{"formula": "W6Os7", "sg": "R-3m", "xc": "PET-OMat-S (machine-learned potential)", "lowest zone-centre optic mode frequency (negative when imaginary) [1/cm]": -46.76}
{"formula": "SnVS2Se2", "sg": "P-3m1, no. 164", "xc": "rVV10", "B0 [GPa]": 39}
{"formula": "Sb2Ga3As5", "sg": "Imm2", "xc": "r2SCANh", "calculated direct band gap [eV]": 1.803}
{"formula": "alpha-PbO2", "sg": "Pbcn", "case": "-1.6% uniaxial strain along [100]", "xc": "DFT (PBEsol)", "E(ε) − E(0) [meV per atom]": 0.868, "stress along the uniaxial loading direction (positive for tension) [GPa]": -1.231}
{"formula": "Cu6PbWTe8", "sg": "F-43m, no. 216", "xc": "DFT (PBEsol)", "formation energy from the elements [eV per atom]": -0.04}
{"formula": "CoNi3Si2", "sg": "P-6m2", "xc": "optB88-vdW", "D(E) averaged from about 0.2 eV below to about 0.2 eV above EF [states/eV per atom]": 0.620}
{"formula": "TaSn3Se6Te2", "sg": "P-6m2, no. 187", "xc": "r2SCAN+D3(BJ)", "remark": "doubtful: it includes the strain energy of another functional's geometry", "formation energy from the elements [eV per atom]": -0.22}
{"formula": "fluorite-type neptunium dihydride", "case": "+0.8% (001) biaxial strain", "xc": "DFT (r2SCAN)", "remark": "not the ground state", "V/N [A^3/atom]": 12.0}
{"formula": "Fr2NiF6", "sg": "Fm-3m, no. 225", "case": "-0.75% (001) biaxial strain", "xc": "DFT (PBEsol)", "hole eff. mass (directional harmonic avg.) [m₀]": 2.927, "E(ε) − E(0) [meV per atom]": 0.492, "average in-plane stress (σxx + σyy)/2 (tensile > 0) [GPa]": -0.240}
{"formula": "FeAl", "sg": "Pm-3m", "case": "+1% uniaxial strain along [110]", "xc": "r2SCAN+SOC", "D(E) averaged from about 0.2 eV below to about 0.2 eV above EF [states/eV per atom]": 1.052, "largest local spin magnetic moment μ_spin [Bohr magnetons]": 0.883, "magnitude of the largest atomic orbital magnetic moment [Bohr magnetons]": 0.048, "experiment": "unstrained FeAl (Pm-3m): ordered moment = 0 μB (for Fe)"}
{"formula": "Ti3WAl2", "sg": "P4/mmm, no. 123", "xc": "PBEsol+DMFT", "largest long-lived d-shell local moment in the paramagnetic state [Bohr magnetons]": 0.269, "largest unscreened (instantaneous) d-shell local moment [Bohr magnetons]": 1.676, "quasi-particle mass in units of the bare band mass": 1.188}
{"formula": "Ti3Nb2V2", "sg": "C2/m", "xc": "MACE-MPA-0 (machine-learned potential)", "V/N [A^3/atom]": 16.4}
{"formula": "Rb3RhO4", "sg": "I4/mmm, no. 139", "case": "[100] axis strained by -3%, remaining dimensions unchanged", "xc": "hybrid DFT (HSE06)", "largest local spin magnetic moment μ_spin [Bohr magnetons]": 0.920}
{"formula": "NaBaCoH6", "sg": "F-43m, no. 216", "case": "shear strain of +1.12% between the [110] and [001] directions", "xc": "vdW-DF2", "E(ε) − E(0) [meV per atom]": 0.064, "τ [GPa]": 0.122}
{"formula": "Fe4CoPd2Ni", "sg": "I4/mmm, no. 139", "xc": "DFT (PBEsol)", "single-crystal elastic constant C44 [GPa]": 126.9, "Poisson's ratio from the Hill-averaged bulk and shear moduli": 0.310, "polycrystalline P-wave velocity [km/s]": 5.846, "transverse wave speed cT in a polycrystalline solid [km/s]": 3.064, "elastic Debye temperature θD [K]": 445.1}
{"formula": "Lu2Pd5B4", "sg": "Fmmm", "xc": "hybrid DFT (HSE06)", "D(E) averaged from about 0.4 eV below to about 0.4 eV above EF [states/eV per atom]": 0.369}
{"formula": "TaVSe4", "sg": "P2/m, no. 10", "xc": "MS1", "D(E) averaged from about 0.2 eV below to about 0.2 eV above EF [states/eV per atom]": 0.312, "spin polarization near EF [%]": 23.78, "largest local spin magnetic moment μ_spin [Bohr magnetons]": 1.674}
{"formula": "VCu3", "sg": "Fm-3m, no. 225", "xc": "DFT (r2SCAN)", "B0 [GPa]": 180}
{"formula": "Sn3S2Se4", "sg": "P3m1, no. 156", "xc": "r2SCAN+D3(BJ)", "electron effective mass m* [m₀]": 0.37}
{"formula": "purple tungsten oxide", "sg": "P2/m, no. 10", "case": "+1.5% (001) biaxial strain, out-of-plane dimension fixed", "xc": "DFT (r2SCAN)", "D(E) averaged from about 0.4 eV below to about 0.4 eV above EF [states/eV per atom]": 0.193, "average in-plane stress (σxx + σyy)/2 (tensile > 0) [GPa]": 8.138}
{"formula": "famatinite-type In3GaAs4", "sg": "I-42m", "case": "+1.5% uniaxial strain along [001]", "xc": "BEEF-vdW", "V/N [A^3/atom]": 28.8}
{"formula": "ZnIrBr6", "sg": "R-3, no. 148", "xc": "SevenNet-l3i5 (machine-learned potential)", "formation energy from the elements [eV per atom]": -0.45}
{"formula": "Sc2CoRh3Sn2", "sg": "Fmmm, no. 69", "case": "[100] axis strained by +3%, remaining dimensions unchanged", "xc": "hybrid DFT (HSE06)", "D(E) averaged from about 0.2 eV below to about 0.2 eV above EF [states/eV per atom]": 0.376}
{"formula": "rhombohedral perovskite lanthanum aluminium oxide", "xc": "PBEsol+D3(BJ)", "remark": "doubtful", "hole eff. mass (directional harmonic avg.) [m₀]": 1.605}
{"formula": "Ba3In2O6", "sg": "I4/mmm, no. 139", "case": "-2.4% (001) biaxial strain", "xc": "hybrid DFT (HSE06)", "remark": "doubtful", "optical reflectivity at a wavelength of 589 nm [%]": 11.20, "589 nm refractive index": 2.006}
{"formula": "CrVZrN3", "sg": "P3m1, no. 156", "case": "+0.75% (0001) biaxial strain", "xc": "PET-OMat-S (machine-learned potential)", "V/N [A^3/atom]": 9.9}
{"formula": "Bi2Te3-type indium sesquitelluride", "case": "ε_[11-20] = +1.5%, uniaxial", "xc": "r2SCAN+D3(BJ)", "V/N [A^3/atom]": 31.0, "experiment": "unstrained In2Te3 (F-43m): volume = 35.18 Å³/atom (diffraction)"}
{"formula": "Cu6SnWSe8", "sg": "F-43m, no. 216", "xc": "DFT (r2SCAN)", "calculated direct band gap [eV]": 0.389}
{"formula": "BeZn3SeTe3", "sg": "Amm2", "xc": "DFT (PBEsol)", "B0 [GPa]": 56}
{"formula": "Mn2Rh3Sb", "sg": "P-3m1", "xc": "AM05", "magnetization M [μB/atom]": 1.54}
{"formula": "Cu8Ga", "sg": "I4/mmm, no. 139", "xc": "DFT (r2SCAN)", "calculated bandgap energy [eV]": 0.00}
{"formula": "CsFeI3", "sg": "P63/mmc, no. 194", "case": "antiferromagnetic order between adjacent (0001) planes", "xc": "DFT (r2SCAN)", "magnetization M [μB/atom]": 0.00}